{"compound": "Hf2Ni3CuGa2", "space_group": "P3m1", "method": "r2SCAN meta-GGA", "volume [Å³/atom]": 14.3}
{"compound": "YV2Co2", "space_group": "I4/mmm", "method": "MACE-MPA-0 (machine-learned potential)", "remark": "doubtful: it relaxed to a cell whose proportions differ from the given one's by over 8%", "volume [Å³/atom]": 15.7}
{"compound": "TiNb5NiPt", "space_group": "Pmm2", "method": "HSE06 hybrid DFT", "volume [Å³/atom]": 16.4}
{"compound": "C6H10Cl4N4Pt", "space_group": "P-1", "system": "at 1.5 GPa", "experimental value": "C6H10Cl4N4Pt (P-1) at ambient pressure: volume 12.77 Å³/atom (293 K, diffraction)", "method": "PET-OMAD-S+D3(BJ) (machine-learned potential)", "volume [Å³/atom]": 10.7}
{"compound": "RbInBiH", "space_group": "P3m1", "method": "r2SCAN meta-GGA", "volume [Å³/atom]": 31.2}
{"compound": "LaCdPSe", "space_group": "R-3m", "method": "DFT (PBEsol)", "remark": "doubtful: two programs disagree under PBEsol", "volume [Å³/atom]": 26.2}
{"compound": "alpha-Ta3Ge", "method": "PET-MAD-S 1.6 (machine-learned potential)", "volume [Å³/atom]": 17.2}
{"compound": "Ta7Cu6", "space_group": "R-3m", "method": "EAM (force field)", "volume [Å³/atom]": 14.9}